Simulation summary

We ran DFT (r2SCAN) on CdZnTe₂ (cadmium zinc telluride) (space group P3m1, #156) (remark: doubtful: it includes the strain energy of another functional's geometry) and found that its ΔEf is -0.54 eV per atom.

We ran DFT-PBEsol on natisite-type Li₂TiGeO₅ (10 GPa) and found that its calculated band-gap energy is 3.72 eV.

When Cd3TeS2 (space group Cmc21) (+3.6% uniaxial strain along [100]) is calculated with DFT (r2SCAN), the E_strained − E_unstrained is 4.677 meV/atom and the stress along the uniaxial loading direction (positive for tension) is 1.523 GPa.

We ran PBE+D3(BJ) on WSTe (space group R3m, #160) (biaxial ε∥ = +1%, (0001) plane) and found that its lowest zone-center optical phonon frequency (negative if imaginary) is 152.7 cm-1, its average high-frequency dielectric constant is 15.07 and its orientationally averaged refractive index in the long-wavelength limit is 3.882.

We ran DFT-PBEsol on RuCoPtNi intermetallic (space group Pmmm, #47) (keeping the FeCoPtNi lattice) and found that its electronic DOS in a window of about ±0.2 eV centered on the Fermi energy is 1.573 states/eV per atom, its spin polarisation in the vicinity of the Fermi level is -13.02 % and its highest spin moment of any atom is 1.128 Bohr magnetons.

We ran DFT-PBEsol on InGaN₂ (indium gallium nitride) (space group P3m1, #156) (under uniaxial strain of +1.2% in the [0001] direction) and found that its E_strained − E_unstrained is 1.496 meV/atom and its stress along the uniaxial loading direction (positive for tension) is 3.170 GPa.

We ran DFT (r2SCAN) on Ti2NbAl5 (space group Pmm2) (-3% biaxial strain in the (100) plane) and found that its electronic DOS in a window of about ±0.2 eV centered on the Fermi energy is 0.413 states/eV per atom.

We ran RPBE on InGaAlN₃ (indium gallium aluminum nitride) (space group Cm, #8) (biaxial ε∥ = +3%, (001) plane) and found that its calculated band-gap energy is 1.24 eV.

Experimentally, InN (P63mc) has a band gap of 0.7 eV (photoluminescence). When wurtzite InN (space group P63mc) is calculated with DFT (r2SCAN) (remark: doubtful: so small a gap may close between the k-points), the calculated band-gap energy is 0.08 eV.

We ran DFT-PBE on rock-salt tantalum monocarbide (space group Fm3̄m, #225) (remark: without LO-TO splitting) and found that its highest-frequency Γ mode without LO–TO splitting is 539 cm-1.

We ran DFT (LDA) on Sn₄S₄Se₃Te (space group P3m1, #156) (under uniaxial strain of -1% in the [112̄0] direction) and found that its electronic DOS in a window of about ±0.4 eV centered on the Fermi energy is 0.172 states/eV per atom.

When SnSiO₄ (space group C2, #5) (biaxial ε∥ = +2.4%, (010) plane) is calculated with HSE06@PBE, the calculated min. direct gap is 4.032 eV.

When cubic pyrochlore lead pyrotantalate is calculated with AM05, the hole effective mass (harmonic mean over directions) is 1.953 m₀.

We ran HSE06@PBE on KTlTeI₆ (space group P4₂/mmc, #131) (3 GPa) and found that its calculated min. direct gap is 1.553 eV.

As measured, Sn (α, Fd-3m) at ambient pressure has a band gap of 0.0 eV (0 K). When alpha-tin (4 GPa) is calculated with DFT (r2SCAN) (remark: doubtful: so small a gap may close between the k-points), the calculated band-gap energy is 0.10 eV.

We ran DFT (LDA) on Sb₃AlAs₄ (space group Pmm2, #25) (keeping the In₃AlAs₄ lattice) and found that its electronic DOS in a window of about ±0.2 eV centered on the Fermi energy is 0.378 states/eV per atom.

We ran DFT-PBE on FeCoCuPb (space group F-43m) and found that its mean atomic volume is 14.8 A^3/atom.

We ran DFT (r2SCAN) on SiIn (space group P6₃mc, #186) (remark: doubtful: it includes the strain energy of another functional's geometry) and found that its ΔEf is 0.46 eV per atom.

Experiment gives TaGa3 (I4/mmm) a = 3.796, c = 8.704 Å (D022). When TaGa₃ intermetallic (space group I4/mmm, #139) is calculated with DFT-PBEsol, the length of lattice vector a is 3.792 Å, the c-axis lattice parameter is 8.658 Å, the calculated density is 10.41 g/cm³, the average nearest-neighbor distance is 2.681 Å, the shortest Ga–X distance (X in the first shell) is 2.681 Å and the maximum distance from Ga to its first-shell neighbors is 2.877 Å.

We ran MACE-MPA-0 (machine-learned potential) on Cd₅Zn₅S₂Te₈ (space group Cm, #8) and found that its mean atomic volume is 31.1 A^3/atom.

When CdZn₃S₃Se (space group Cm, #8) is calculated with DFT-PBE, the bulk modulus B0 is 61 GPa.

When HgCd₅Se₂Te₄ (space group P3m1, #156) is calculated with Stillinger-Weber (force field), the lowest zone-center optical phonon frequency (negative if imaginary) is 24.65 cm-1.

We ran DFT (LDA) on Ga₂Al₂P₃As (space group Pm, #6) (biaxial ε∥ = +3.6%, (100) plane) and found that its hole effective mass (harmonic mean over directions) is 0.203 m₀.

When BaHfNi₄Al₆ intermetallic (space group P6/mmm, #191) (biaxial ε∥ = -2.4%, (0001) plane) is calculated with DFT (LDA), the electronic DOS in a window of about ±0.4 eV centered on the Fermi energy is 0.541 states/eV per atom.

We ran GFN1-xTB (tight binding) on Ga₄PAs₂Sb (space group I4̄2m, #121) and found that its bulk modulus B0 is 60 GPa.

Measurements on unstrained In2Ge2O7 (C2/m) find a band gap of 4.43 eV. When pyrochlore indium germanate (under uniaxial strain of +1.2% in the [111] direction) is calculated with HSE06@PBE, the calculated min. direct gap is 2.698 eV.

When ScCu₂InO₄ (scandium copper indium oxide) (space group P3̄m1, #164) is calculated with GW (G0W0@PBE), the calculated min. direct gap is 2.457 eV.

When GeSiAs₂O (space group Cc, #9) is calculated with DFT (r2SCAN), the calculated band-gap energy is 1.01 eV.

When BaSrPb₂O₆ (barium strontium lead oxide) (space group Imm2, #44) (sheared by +1.5% between the [100] and [010] axes) is calculated with PET-MAD-S 1.6 (machine-learned potential), the E_strained − E_unstrained is 0.444 meV/atom and the σ_shear is 0.596 GPa.

When sodium indate (NaInO₂) (space group R3̄m, #166) (biaxial ε∥ = +0.8%, (0001) plane) is calculated with DFT-PBEsol, the E_strained − E_unstrained is 1.173 meV/atom and the avg. in-plane stress (+ = tension) is 2.100 GPa.

We ran EAM (force field) on FeAu₃ intermetallic (space group Pm3̄m, #221) (remark: not the ground state) and found that its lowest zone-center optical phonon frequency (negative if imaginary) is 89.14 cm-1.

When Ge3Si3N8 (space group P-6) is calculated with DFT (r2SCAN) (remark: doubtful: it includes the strain energy of another functional's geometry), the ΔEf is -0.71 eV per atom.